Simulation summary

compound; space group; system; observed; theory; remark; calculated minimum direct band gap [eV]
CdZnO₂; P3m1, trigonal; -; -; PBE; doubtful: the gap is so narrow that the bands may be crossed or inverted; 0.041
ScAlB₂N₄; P3m1, trigonal; -; -; GW (G0W0 from PBE); -; 3.143
Mg₄SeTe₃; Cm, monoclinic; -; -; PBE; -; 2.037
Hf₃GeO₈; P-4m2, tetragonal; -; -; HSE06@PBE; -; 2.550
AuSO3; P21/m; -; -; HSE06@PBE; -; 1.255
paraelectric LiNbO₃; -; external pressure of 5 GPa; LiNbO3 (R3c) at ambient pressure: smallest direct gap = 4.12 eV (optical absorption); HSE06@PBE; -; 4.676
La2GaScO6; R-3; on the lattice of La2GaAlO6; -; PBEsol; -; 4.629
Ti₂Si₃C₅; P3m1, trigonal; +1.6% uniaxial deformation along [1-100]; -; PBE; -; 1.145
HfSi₃O₈; P2/m, monoclinic; -; -; revPBE; -; 1.778
Sr₂Zr₂OSe₅; Amm2, orthorhombic; external pressure of 3 GPa; -; r²SCAN; -; 0.252
MgZnO₂; P-4m2, tetragonal; -; MgZnO2 (alloy, P63mc): band gap = 4.5 eV (film); PBE; -; 1.947
ZrO₂; Pca2₁, orthorhombic; -; ZrO2 (monoclinic, P21/c): smallest direct gap = 5.3 eV (electron energy loss spectroscopy); PBE; -; 4.014
beta-Mg3As2; P-3m1; -1% biaxial strain in the (10-10) plane; unstrained Mg3As2 (cubic, Ia-3): band gap = 2.6 eV; GW (G0W0 from PBE); -; 1.645
InNbS₄; Cmmm, orthorhombic; -; -; PBE0; -; 0.442
CuPt-ordered InAlP₂; -; +2.25% uniaxial deformation along [11-20]; Al0.5In0.5P (alloy, F-43m): smallest direct gap = 2.69 eV (film, 5 K); PBE; -; 1.301
InYAl₂N₄; P3m1, trigonal; -; -; HSE06; -; 2.470